Computed values

NiTa2O6 (No. 136), spin-restricted; GGA-PBE (remark: doubtful: it includes the strain energy of another functional's geometry); relative energy E_rel (FM-initialized state taken as zero) 800.1 meV per Ni atom
ScNbGe2Te2 (No. 99); PET-OMat-S (machine-learned potential); lowest zone-center optical phonon frequency (negative if imaginary) 87.53 1/cm
W2MoO9 (No. 65); PET-MAD-S 1.6 (machine-learned potential); incompressibility 167 GPa
Cs2ClBr (P4/mmm), +3.6% biaxial strain in the (001) plane; PET-OMAD-S (machine-learned potential) (remark: without LO-TO splitting); maximum zone-center phonon frequency (no LO-TO splitting) 111 1/cm
ordered Hf0.25Zr0.25Ti0.5O2 (No. 82), -1.2% isotropic strain within the (001) plane; MACE-MPA-0 (machine-learned potential); strain energy 4.297 meV atom⁻¹; average in-plane normal stress (+ tensile, − compressive) -5.275 GPa
SC16 GaAs, under 2 GPa; PET-OMat-S (machine-learned potential) (remark: without LO-TO splitting); maximum zone-center phonon frequency (no LO-TO splitting) 246 1/cm; vs experiment: GaAs (F-43m) at ambient pressure: highest zone-centre phonon = 269.1 cm⁻¹ (polycrystal, 295 K, micro-Raman)
La2ScAlO6 (P4/mmm); GGA-PBE; me* 0.65 m_0
CuFe2Sb2O8 (P-1); PBE+U; ΔEf -1.59 eV/atom
ferroelectric LiTaO3, ε_[0001] = -1.6%, uniaxial; r²SCAN+SOC; strain energy 2.002 meV atom⁻¹; axial stress under uniaxial loading (tensile positive) -3.793 GPa
Ni2AuSn (No. 216); revPBE; computed band gap Eg 0.00 eV
TlAlH4 (C2/c); SevenNet-l3i5 (machine-learned potential); lowest zone-center optical phonon frequency (negative if imaginary) 21.84 1/cm
CoNi2CuAl4 (No. 47); GGA-PBEsol; longest Co–X distance (X = first-shell neighbor) 2.475 angstrom
HfPbSi2O8 (No. 119); GGA-PBE; calculated density 6.835 g/cm^3; mean nearest-neighbour (NN) spacing 1.737 angstrom; unit-cell edge length a 6.733 angstrom; lattice parameter c 6.107 angstrom; mean distance d_avg of the 8 nearest atoms from the Pb site 2.288 angstrom
rammelsbergite (NiAs2), -1.6% isotropic strain within the (001) plane; r²SCAN+rVV10; density of states within about 0.2 eV of the Fermi energy 0.340 states/eV per atom
Sr2BiTaO6 (No. 87); LDA; calculated density 7.735 g/cm^3; mean nearest-neighbour (NN) spacing 2.119 angstrom; unit-cell edge length a 5.784 angstrom; lattice parameter c 8.487 angstrom; mean distance d_avg of the 8 nearest atoms from the Sr site 2.725 angstrom
spinel ZnAl2Se4; PET-OMAD-S (machine-learned potential); volume per atom 21.0 Å³ per atom; vs experiment: ZnAl2Se4 (I-4): volume = 23.58 Å³/atom (diffraction)
ordered Hf0.5Ti0.5O2 (No. 7); PBEsol0; computed band gap Eg 5.13 eV; vs experiment: Hf0.5Ti0.5O2 (orthorhombic, Pbcn): optical gap = 3.42 eV (film, annealed, indirect allowed transition, XPS Hf:Ti 0.38:0.62, optical absorption)
NaAuO (No. 67); GGA-PBE; volume per atom 19.7 Å³ per atom
WCrO6, atomically thin sheet, in the unit cell of WMoO6; GGA-PBE (remark: doubtful); VBM depth below vacuum 8.92 eV
W2Se3Te (P-3m1), P-3m1 order with 20% unlike pairs; PET-OMat-S+D3(BJ) (machine-learned potential); ΔEf -0.42 eV/atom
Ti3AlN4 (No. 221); GFN1-xTB (tight binding); volume per atom 8.2 Å³ per atom
ordered In0.5Ga0.5P0.5As0.5 (No. 115), -0.75% isotropic strain within the (001) plane; GGA-PBEsol; lowest zone-center optical phonon frequency (negative if imaginary) 45.58 1/cm
CoAu2CuSn4 (No. 10), ε_[001] = +0.75%, uniaxial; SevenNet-l3i5 (machine-learned potential); volume per atom 20.7 Å³ per atom
Hf3Ge3N8 (No. 146); HSE06@PBE; computed direct gap Eg,dir 2.487 eV
ordered In0.5Al0.5N (No. 156); PBE+D3(BJ); directionally averaged hole effective mass (harmonic mean) 0.424 m_0
HfSSe, atomically thin sheet, +2.25% in-plane biaxial strain; LDA; directionally averaged hole effective mass (harmonic mean) 0.191 m_0; strain energy 10.49 meV atom⁻¹; average in-plane stress (tensile positive) 1.965 N/m
ordered W0.5Mo0.5 (No. 67); LDA; volume per atom 15.2 Å³ per atom
CdBi2 (I4122); rSCAN (remark: doubtful); density of states within about 0.2 eV of the Fermi energy 0.087 states/eV per atom
CsMn2P2 (No. 139); GGA-PBEsol; density of states within about 0.2 eV of the Fermi energy 0.668 states/eV per atom; DOS spin polarization near EF -68.76 %; maximum site-projected spin moment 1.813 Bohr magnetons; vs experiment: ordered moment = 2.94 μB (for Mn, 3.5 K, neutron powder diffraction)
TiMoN2 (No. 156); LDA; density of states within about 0.2 eV of the Fermi energy 0.441 states/eV per atom; mean Fermi speed 2.487 10⁵ m/s
Ag2BiSbS4 (No. 12), in the unit cell of Ag2BiAsS4; GGA-PBEsol; mean nearest-neighbour (NN) spacing 2.673 angstrom; mean distance d_avg of the 6 nearest atoms from the Sb site 2.724 angstrom
MoReS3Se (No. 25); SCAN (remark: doubtful: it includes the strain energy of another functional's geometry); ΔEf -0.55 eV/atom